Simulation summary

Compound, Space group, Method, Remark, Result, expt.
ZrTc2O6, P-31m, DFT-r2SCAN, -, largest local moment 1.56 μB; saturation magnetization 0.00 T, -
Mn2Fe2AlB4, Immm, DFT-r2SCAN, -, largest local moment 2.12 μB; saturation magnetization 1.02 T; abs(P(E_F)) 36 %; energy gain of the FM state over the most stable alternative spin configuration 21 meV per magnetic atom, -
Gd(NH2)F2, P2_1/m, r2SCAN+rVV10, the magnetic order is undecided, largest local moment 6.88 μB; saturation magnetization 1.37 T; energy gain of the FM state over the most stable alternative spin configuration 0.0 meV per magnetic atom, -
MoF3, P6_3/mcm, r2SCAN+U, -, largest local moment 1.76 μB; saturation magnetization 0.00 T; energy gain of the FM state over the most stable alternative spin configuration -33 meV per magnetic atom, "MoF3 (rhombohedral VF3 type, R-3c): ordered moment 3 μB (for Mo, approximate, neutron diffraction)"
Ru2TiSb, I4/mmm, DFT-r2SCAN, -, largest local moment 0.47 μB; saturation magnetization 0.19 T; abs(P(E_F)) 89 %; energy gain of the FM state over the most stable alternative spin configuration 2 meV per magnetic atom, -
MnPSe3, R-3, r2SCAN+rVV10, -, largest local moment 4.39 μB; saturation magnetization 0.00 T; energy gain of the FM state over the most stable alternative spin configuration -45 meV per magnetic atom, "ordered moment 3.6 μB (for Mn, 1.5 K, neutron powder diffraction)"
Co9Ni, P-3m1, DFT-r2SCAN, -, largest local moment 1.95 μB; saturation magnetization 1.86 T; abs(P(E_F)) 66 %; energy gain of the FM state over the most stable alternative spin configuration 56 meV per magnetic atom, -
NaTi2O4, Pmmn, r2SCAN+U, the magnetic order is undecided, largest local moment 0.63 μB; saturation magnetization 0.00 T; energy gain of the FM state over the most stable alternative spin configuration 0.0 meV per magnetic atom, -
NaMnO2, R-3, r2SCAN+U, -, largest local moment 3.22 μB; saturation magnetization 0.00 T; energy gain of the FM state over the most stable alternative spin configuration -124 meV per magnetic atom, "NaMnO2 (C2/m): ordered moment 2.92 μB (for Mn, neutron powder diffraction)"
Sc2Co17, R-3m, DFT-r2SCAN, -, largest local moment 1.95 μB; saturation magnetization 1.45 T; abs(P(E_F)) 63 %; energy gain of the FM state over the most stable alternative spin configuration 104 meV per magnetic atom, -
LiEuSb, Pnma, r2SCAN+rVV10, -, largest local moment 6.89 μB; saturation magnetization 1.06 T; abs(P(E_F)) 100 %; energy gain of the FM state over the most stable alternative spin configuration 13 meV per magnetic atom, -
CaMnO3, R-3c, DFT-r2SCAN, -, largest local moment 2.40 μB; saturation magnetization 0.00 T; energy gain of the FM state over the most stable alternative spin configuration -54 meV per magnetic atom, "CaMnO3 (perovskite, Pnma): ordered moment 2.6 μB (for Mn, neutron diffraction)"